Simulation summary

## BaTaInSi2 [Cmmm, no. 65]
vdW-DF-cx results
density of states N(E) averaged over approximately E_F ± 0.2 eV: 0.715 states/eV per atom

## K4SnS4 [P-43m, no. 215], biaxial ε_∥ = -0.75%, (001) plane
DFT-PBE results
theoretical band gap: 1.82 eV

## HfZrNb2O8 [Pmm2], +0.5% biaxial strain in the (001) plane
DFT-r2SCAN results
remark: doubtful: the average over energy may be far from the value at the Fermi level itself, and can even change the other way
density of states N(E) averaged over approximately E_F ± 0.4 eV: 0.483 states/eV per atom

## Pb3S2Se [P-3m1, no. 164], biaxial ε_∥ = -1%, (0001) plane
PET-OMat-S (machine-learned potential) results
average volume per atom: 27.8 Å³ per atom

## TiWSi4 [F222, no. 22]
PET-MAD-S 1.6 (machine-learned potential) results
average volume per atom: 13.5 Å³ per atom

## InGaAlP3 [P3m1]
DFT-PBE results
a-axis length: 3.998 Å
c lattice constant: 9.811 Å
calculated density: 3.722 g cm⁻³
mean nearest-neighbour distance: 2.407 Å

## ordered InP0.25As0.75 [Cmm2, no. 35]
GFN1-xTB (tight binding) results
average volume per atom: 27.7 Å³ per atom

## ordered Sr0.5Ca0.5S0.5Te0.5 [R3m, no. 160], -1% [0001] uniaxial strain
DFT-PBE results
average lateral strain: 0.290 %

## ZrCo3B2 [P6/mmm]
PET-OMAD-S (machine-learned potential) results
average volume per atom: 10.0 Å³ per atom
measured: volume 10.39 Å³/atom (diffraction)

## Pb2HfSnO6 [Pmm2, no. 25]
HSE03 results
theoretical band gap: 3.28 eV

## MgGeO3 ilmenite
rigid-ion Morse (force field) results
elastic modulus C44: 63.87 GPa
Voigt-Reuss-Hill Poisson ratio ν_VRH: 0.291
speed of sound (longitudinal, polycrystalline): 7.992 km s⁻¹
S-wave velocity of the polycrystalline material: 4.340 km s⁻¹
Debye temperature Θ_D from the average sound velocity: 670.8 K
measured: longitudinal speed of sound 7.97 km/s (ilmenite structure, polycrystal), transverse speed of sound 4.21 km/s (ilmenite structure, polycrystal)

## BiSbSe3, two-dimensional structure, biaxial strain ε_∥ = +4%
PBE+D3(BJ) results
remark: doubtful
ionisation energy: 5.83 eV

## hexagonal close-packed Zn, +2% [0001] uniaxial strain
DFT-PBEsol results
remark: doubtful
mean Fermi velocity ⟨v_F⟩: 14.52 10⁵ m/s
energy difference ΔE with respect to the unstrained lattice: 2.777 meV atom⁻¹

## PbRu2ZrO6 [P4/mmm, no. 123]
DFT-PBEsol results
magnetic moment: 0.10 μB per atom

## CuBiBr2I2 [P2/m, no. 10], 4.5 GPa
vdW-DF-C09 results
remark: doubtful
direction-averaged hole mass m_h (harmonic mean): 0.716 m0

## NaBr2F [P4/mmm, no. 123]
WC results
theoretical E_g^dir: 0.543 eV

## SnZrO3 [Pm-3m, no. 221], using the PbZrO3 cell parameters
DFT-PBEsol results
elastic modulus C44: 57.51 GPa
Voigt-Reuss-Hill Poisson ratio ν_VRH: 0.301
speed of sound (longitudinal, polycrystalline): 6.640 km s⁻¹
S-wave velocity of the polycrystalline material: 3.542 km s⁻¹
Debye temperature Θ_D from the average sound velocity: 486.6 K

## Ba3ZnV2O9 [P-3m1, no. 164]
PBE+U results
theoretical E_g sampled on the k-grid (possibly larger than the full-zone gap, set to 0 when less than 0.1 eV): 1.58 eV

## AgCuIn2Se2S2 [P-4], -1.6% biaxial strain in the (100) plane
PET-MAD-S 1.6 (machine-learned potential) results
average volume per atom: 24.2 Å³ per atom

## CdZn2O3 [Cm], +1% uniaxial strain along [010]
DFT-PBEsol results
average volume per atom: 13.2 Å³ per atom

## ordered In0.5Ga0.5N [P-4m2, no. 115]
r2SCAN+D3(BJ) results
theoretical band gap: 0.67 eV
measured: In0.5Ga0.5N (alloy, wurtzite, P63mc): band gap 1.75 eV (film, 295 K, optical absorption)

## MgZnSn2O6 [R3], +3% biaxial strain in the (11-20) plane
rigid-ion Morse (force field) results
average volume per atom: 11.8 Å³ per atom

## La2Ag5Al [R-3m]
PET-OMat-S (machine-learned potential) results
elastic modulus C11: 52.78 GPa
elastic modulus C12: 71.40 GPa
elastic modulus C13: 58.78 GPa
elastic modulus C33: 94.55 GPa
elastic modulus C44: -14.31 GPa

## Ge2SSe [Pmn21]
rev-vdW-DF2 results
theoretical band gap: 0.78 eV
measured: Ge2SSe (alloy, Pnma): band gap 1.28 eV (optical absorption)

## W3MoGe3Si5 [P4mm]
DFT-PBEsol results
average volume per atom: 13.9 Å³ per atom

## MoWO5 [Amm2, no. 38]
SevenNet-l3i5 (machine-learned potential) results
lowest Γ-point phonon frequency excluding acoustic modes (imaginary reported as negative): 71.31 cm-1

## ordered Ga0.5Al0.5N [P3m1, no. 156], biaxial ε_∥ = -1.5%, (11-20) plane
DFT-PBE results
static k value: 9.4

## ordered InTe0.5Se0.25S0.25 [P3m1, no. 156]
PBE+D3(BJ) results
elastic modulus C44: 10.75 GPa
Voigt-Reuss-Hill Poisson ratio ν_VRH: 0.285

## γ-Si3N4 [Fd-3m, no. 227], +1% (001) biaxial strain, out-of-plane dimension fixed
DFT (LDA) results
theoretical E_g^dir: 3.080 eV
measured: unstrained Si3N4 (γ, spinel, Fd-3m): band gap 5.05 eV (direct)

## Ti2MnRu [P4/mmm, no. 123]
DFT-r2SCAN results
remark: doubtful: it includes the strain energy of another functional's geometry
formation energy from the elements: -0.49 eV/atom

## GeSn4S2Te3 [I4mm], at 1.5 GPa
DFT-r2SCAN results
a-axis length: 4.287 Å
c lattice constant: 30.43 Å
calculated density: 5.906 g cm⁻³
mean nearest-neighbour distance: 2.805 Å
minimum first-shell coordination distance d_min of Te: 2.954 Å
longest Te–neighbour distance in the first coordination sphere: 3.568 Å

## MgCu6O7 [C2/m, no. 12]
DFT (LDA) results
density of states N(E) averaged over approximately E_F ± 0.4 eV: 0.663 states/eV per atom
largest on-site spin moment: 0.000 μ_B